Calculated properties

Compound & Space group & System & Functional & Remark & Result & measured \\
\hline
Ca2Si3O8 & P2_1/c & - & DFT-HSE06 & - & calculated direct gap Eg^dir 6.40 eV; density ρ 2.77 g/cc; energy relative to the most stable decomposition products 49 meV/atom & - \\
Mg2SiO4 & Pmma & - & DFT-r2SCAN & - & volume per atom 10 Å^3/atom & Mg2SiO4 (Pnma): volume 10.37 Å³/atom (295 K, diffraction) \\
Sc7As3S6 & P-31m & - & DFT-r2SCAN & - & magnetization M 0.0 Bohr magnetons per atom & - \\
Sr2Pd6Si(10-11) & R-3m & - & DFT-r2SCAN & - & work function φ 3.6 eV & - \\
CuMoO4 & C2/c & - & r2SCAN+U & - & volume per atom 18 Å^3/atom & CuMoO4 (P-1): volume 11.13 Å³/atom (diffraction) \\
Pt2Ti9N8 & I4/mmm & - & DFT-r2SCAN & the magnetic order is undecided & magnetization M 0.0 Bohr magnetons per atom & - \\
HfZr2P(001) & P4_2/n & - & DFT-r2SCAN & - & surface formation energy 1.9 J/m² & - \\
Cs3Ga13As10 & R-3 & - & r2SCAN+rVV10 & - & area-averaged γ of the equilibrium crystal shape (ECS) 0.66 J/m²; relative area of the most exposed facet family in the Wulff construction 26 %; equilibrium morphology flatness 1; equilibrium crystal shape (ECS) elongation 1.08; sphericity Ψ of the equilibrium particle shape 0.95; formation energy ΔEf for a 5 nm crystallite -0.304 eV/atom & - \\
Ta4RePt2 & P4/nmm & - & DFT-r2SCAN & - & K0 253 GPa & - \\
CaGa25SnAs27 & R3m & - & r2SCANh & - & magnetization M 0.0 Bohr magnetons per atom & - \\
B2 CoAl & - & - & DFT-HSE06 & - & calculated bandgap 0.0 eV & band gap 0 eV (metallic, no gap) \\
monoclinic Cu2GeS3 & - & - & DFT-HSE06 & - & calculated direct gap Eg^dir 1.35 eV; calculated Eg (with SOC) 1.34 eV; density ρ 4.39 g/cc; energy relative to the most stable decomposition products -27 meV/atom & band gap 1.59 eV (exciton photoluminescence), density 4.36 g/cm³ \\
CaTi4Sn3O12 & P2_1/m & - & DFT-r2SCAN & - & volume per atom 14 Å^3/atom & - \\
BaSc2TeSe2S & Cmcm & - & DFT-r2SCAN & - & magnetization M 0.0 Bohr magnetons per atom & - \\
Mg3(PO4)2(120) & P2_1/c & - & DFT-r2SCAN & - & ionization potential 6.8 eV & - \\
YCu3Ti4O12 & Im-3 & - & r2SCAN+U & - & K0 227 GPa & - \\
Y6Pt7Ag(10-10) & R-3 & - & DFT-r2SCAN & - & surface formation energy 1.2 J/m² & - \\
TbEr3Br6 & P2/m & - & r2SCAN+rVV10 & - & E_f -1.7 eV/atom & - \\
YThSi2 & P2_1/m & - & DFT-r2SCAN & - & density ρ 6.77 g/cc; energy relative to the most stable decomposition products 24 meV/atom; cohesive energy per atom 5.63 eV/atom; total density of states (TDOS) at EF 0.48 per eV per atom & - \\
Cu5Sn4 & P21/c & - & DFT-r2SCAN & - & E_f 0.0 eV/atom & - \\
ordered Hg0.5Cd0.5Te0.25Se0.75 & C2 & neutral vacant mercury site, Hg-rich & r2SCAN+rVV10 & - & formation energy 1.9 eV & - \\
Nd7B8C8TeSeS3 & Aea2 & - & r2SCAN+rVV10 & - & volume per atom 15 Å^3/atom & - \\
ErRh3Si2 & Imma & (101) surface & DFT-r2SCAN & - & work function φ 4.6 eV & - \\
SrPtSi & P2_13 & - & DFT-HSE06 & - & calculated bandgap 0.0 eV & - \\
Zr2AlN MAX phase & - & compare: mixture & BEEF-vdW against the same mixture relaxed again & - & ΔE vs. competing-phase mixture (BEEF-vdW) 40 meV/atom & - \\
PtSnGe2As4 & I-42m & (114) surface & r2SCAN+rVV10 & - & surface formation energy 0.5 J/m² & - \\
FeOF & Pbam & - & r2SCAN+U & - & E_f -2.1 eV/atom & - \\
Ca3Au4(BF4)2F24 & P3 & - & r2SCAN+rVV10 & - & volume per atom 15 Å^3/atom & - \\
Ac3Co2Ni4B6C3 & I4/mmm & - & DFT-PBEsol & - & K0 174 GPa & - \\
MgSiN2 & Pmc2_1 & - & a search for surface states (r2SCAN) & - & calculated part of the energy gap Eg taken up by surface states 1.25 eV; calculated in-gap extent of occupied surface states above the bulk VBM 0.04 eV; calculated extension of empty surface states into the gap from the conduction band edge 1.20 eV & - \\
PbGd2ZrO7 & Imma & - & DFT-HSE06 & - & calculated bandgap 3.4 eV & - \\
ordered In0.5Ga0.5N & P-4m2 & - & DFT-HSE06 & - & magnetization M 0.0 Bohr magnetons per atom & - \\